crystal	symmetry	system	method	remark	result	expt.
Ag2HgGeS2Te2	C2	-4.5% uniaxial strain along [010], other dimensions held	r2SCANh	-	calculated direct band gap 0.958 eV	-
hexagonal SrRhZn intermetallic	P-6m2	-	HSEsol	-	mean atomic volume 22.4 Å³/atom	-
cubic Mo3Pb intermetallic	Pm-3n	-	PET-OMat-S (machine-learned potential)	-	Hill-averaged shear modulus G_H 83.38 GPa; E_Hill 218.1 GPa; elastic tensor component C11 323.2 GPa; elastic tensor component C12 122.0 GPa; elastic tensor component C44 73.53 GPa; Poisson's ratio from the Hill-averaged bulk and shear moduli 0.308	-
trigonal RbKAgRhH6	P3m1	-	GGA-PBEsol	-	formation enthalpy -0.28 eV atom⁻¹	-
η-Ti3N2	-	-	GGA-PBEsol	-	lowest q = 0 optical phonon frequency ν_opt (minus sign if imaginary) 126.4 cm⁻¹	-
hexagonal hafnium palladium silicide HfPd2Si	P6_3/mmc	-	PET-MAD-S 1.6 (machine-learned potential)	without LO-TO splitting	ω_max(Γ) 325 cm⁻¹	-
orthorhombic V5Ga intermetallic	Cmmm	-	LDA	-	DOS near E_F (about ±0.2 eV) 0.953 states/eV per atom	-
orthorhombic potassium gallium oxide KGaO2	Pna2_1	in the KAlO2 lattice	r²SCAN	-	average distance from each atom to its closest neighbor 1.996 Å; mean Ga-site bond distance (CN = 4) 1.826 Å	-
kesterite Cu2ZnGeS4	I-4	+3% biaxial strain in the (100) plane, other dimensions held	DD-PBE0+SOC	-	calculated direct band gap 1.423 eV	unstrained Cu2ZnGeS4 (I-4): band gap = 2.25 eV (single crystal, spectroscopic ellipsometry at room temperature)
monoclinic CsKSb2O4	C2	-	WC	doubtful	direction-averaged hole mass m_h (harmonic mean) 3.572 m_0	-
tetragonal Ti3Cu4 intermetallic	I4/mmm	+1% equibiaxial strain in (001)	HSE	-	mean atomic volume 14.0 Å³/atom	unstrained Ti3Cu4 (I4/mmm): volume = 13.86 Å³/atom (diffraction)
tetragonal Cs2SrMnI2Br4	I4/mmm	-	LDA+U+SOC	-	electron effective mass 0.27 m_0	-
rhombohedral barium hafnium fluoride BaHfF6	R-3m	-	r²SCAN	-	mean atomic volume 15.4 Å³/atom	-
monoclinic Cu2Ga2Te3S	C2	-	PET-MAD-S 1.6 (machine-learned potential)	-	Hill-averaged shear modulus G_H 27.10 GPa; E_Hill 70.24 GPa; maximum zone-centre vibrational frequency of the computational cell 291.1 cm⁻¹; formation energy referenced to the I-42d phases of CuGaS2 and CuGaTe2 28.84 meV atom⁻¹; Poisson's ratio from the Hill-averaged bulk and shear moduli 0.296; polycrystalline P-wave velocity 4.062 km s⁻¹	-
hexagonal Au3Sn2In intermetallic	P-6m2	-	AM05	doubtful: it relaxed to a cell whose proportions differ from the given one's by over 8%	DOS near E_F (about ±0.2 eV) 0.339 states/eV per atom	-
Y3ZrO	Pm-3m	-	PET-OMAD-S (machine-learned potential)	-	B_0 76 GPa	-